First-principles data

SrHfO3 (I4/mcm), on the lattice of SrTiO3 / HSE06 / computed band-gap energy 6.09 eV; vs observed: unstrained SrHfO3 (cubic perovskite, Pm-3m): band gap 6.1 eV
Cu5Ni2 (C2/m, no. 12), biaxially strained by +2.4% in the (001) plane / PBEsol / maximum distance from Cu to its first-shell neighbors 2.586 Å / strain perpendicular to the (001) plane -2.865 %
Al5NP4 (Imm2, no. 44), ε = +1.6% along [010], all other strain components zero / PBE+D3 / hole effective mass (harmonic mean over directions) 0.438 m_e / E_strain 2.761 meV/atom / longitudinal stress in uniaxial tension (+) or compression (−) 2.972 GPa
SnHfSSe3, two-dimensional structure, biaxial strain ε_∥ = -1.5% / r2SCAN / ionization potential (IP) 6.16 eV
Cu6PtRh (P-6m2, no. 187) / PET-OMat-S (machine-learned potential) / heat of formation -0.04 eV per atom
CuPt-type In0.5Ga0.5P, P = 1 GPa / MACE-MPA-0 (machine-learned potential) (remark: without LO-TO splitting) / highest optical phonon frequency at Γ 347 1/cm; vs observed: In0.5Ga0.5P (alloy, F-43m) at ambient pressure: highest zone-centre phonon 372 cm⁻¹ (infrared transmission)
HfZrO4 (P-4m2), -1.6% biaxial strain in the (001) plane / SevenNet-0+D3(BJ) (machine-learned potential) / average volume per atom 11.0 Å³/atom
ordered Sc0.5Ga0.5N (R-3m, no. 166), +1% biaxial strain parallel to (0001), zero out-of-plane strain / PET-OMat-S (machine-learned potential) / E_strain 3.360 meV/atom / mean in-plane stress (negative in compression) 4.970 GPa
VPBr, sheet, +1% biaxial strain in its plane / PBEsol / D(E) averaged from about 0.2 eV below to about 0.2 eV above E_F 0.929 states/eV per atom / maximum site-projected spin moment 0.147 μB / E_strain 1.886 meV/atom / mean in-plane 2D stress (positive = tensile) 1.024 N/m
AlBN2 (P3m1, no. 156) / PBEsol / electron band mass 0.49 m_e
η-Hf3N2 (R-3m, no. 166), biaxially strained by -1% in the (0001) plane / PBEsol / average volume per atom 13.4 Å³/atom
NiCu2Al (Cmmm) / rev-vdW-DF2 / D(E) averaged from about 0.2 eV below to about 0.2 eV above E_F 0.508 states/eV per atom / mean Fermi velocity ⟨v_F⟩ 4.780 10⁵ m/s
ordered Si0.5Ge0.5 (Pmma, no. 51), -1.6% uniaxial strain parallel to [001] / PBEsol / E_strain 1.824 meV/atom / longitudinal stress in uniaxial tension (+) or compression (−) -1.642 GPa
CdRbGeAs2 (P-1, no. 2), -3.6% uniaxial strain parallel to [100] / LDA / computed smallest valence-to-conduction band gap at the same k-point 0.676 eV
B2 W0.5Mo0.5 / r2SCAN / theoretical density 14.66 g/cm^3 / average nearest-neighbor distance ⟨d_NN⟩ 2.740 Å / unit cell dimension a 3.164 Å / shortest W–X distance (X any atom) 2.740 Å
NaBaHfBiO6 (F-43m), -2.25% uniaxial strain along [110] / r2SCAN / average volume per atom 14.1 Å³/atom
Mo2Cr2CN3 (P3m1) / LDA / D(E) averaged from about 0.4 eV below to about 0.4 eV above E_F 0.524 states/eV per atom
VTaTiSi6 (P2, no. 3), biaxially strained by +1% in the (100) plane / r2SCAN / unit cell dimension a 4.663 Å / unit-cell parameter b 6.543 Å / unit cell dimension c 4.735 Å / theoretical density 5.949 g/cm^3 / average nearest-neighbor distance ⟨d_NN⟩ 2.535 Å / shortest center-to-vertex distance in the Si coordination polyhedron 2.505 Å
Pd4GeSi3 (Pm), +1% uniaxial strain along [100] / PBE / computed band-gap energy 0.00 eV
ordered Ge0.375Si0.625 (Amm2, no. 38) / LDA (remark: without LO-TO splitting) / highest optical phonon frequency at Γ 483 1/cm
c-BN / mBJ / computed band-gap energy 5.79 eV; vs observed: band gap 6.1 eV (zinc blende, indirect)
phenacite-type Ge3N4, +1.5% biaxial strain parallel to (0001), zero out-of-plane strain / PBEsol (remark: without LO-TO splitting) / highest optical phonon frequency at Γ 857 1/cm; vs observed: unstrained Ge3N4 (Fd-3m): highest zone-centre phonon 854 cm⁻¹ (polycrystal, Raman)
YPt3B (Pm-3m), on the lattice of YRh3B / SCAN / D(E) averaged from about 0.2 eV below to about 0.2 eV above E_F 0.504 states/eV per atom
Cd2SrP2 (P-3m1, no. 164) / PBE / computed band-gap energy 0.87 eV; vs observed: band gap 1.29 eV (a direct gap, at 298 K, by photoluminescence, on a powder)
ZrHf2S6 (C2/m, no. 12) / PBE+D3(BJ) / shortest center-to-vertex distance in the S coordination polyhedron 2.538 Å / maximum distance from S to its first-shell neighbors 2.559 Å
ReMoO6 (P21/m), +6.75% shear strain between [001] and [010] / PBE / average nearest-neighbor distance ⟨d_NN⟩ 1.839 Å / shortest center-to-vertex distance in the Re coordination polyhedron 1.800 Å / maximum distance from Re to its first-shell neighbors 2.032 Å
ordered Hf0.25Ti0.75O2 (C2/m, no. 12), ε = +3% along [010], all other strain components zero / GFN1-xTB (tight binding) / computed band-gap energy 1.38 eV
Al2GaIn3N6 (P3m1, no. 156) / HSE06@PBE / computed smallest valence-to-conduction band gap at the same k-point 1.316 eV
Ba2ZrHfO6 (P4/mmm), at 8 GPa / PBEsol / average volume per atom 13.9 Å³/atom
ordered Hf0.5Ti0.5Si (P21/m, no. 11), biaxially strained by -0.8% in the (001) plane / PBEsol / D(E) averaged from about 0.2 eV below to about 0.2 eV above E_F 0.273 states/eV per atom / E_strain 1.977 meV/atom / mean in-plane stress (negative in compression) -2.364 GPa
SnCSi14 (P-42m, no. 111) / GFN1-xTB (tight binding) (remark: without LO-TO splitting) / highest optical phonon frequency at Γ 512 1/cm
SnHf3Se8 (P-3m1, no. 164), lattice parameters set to Hf3SnS8 values / r2SCAN+rVV10 / computed band-gap energy 0.00 eV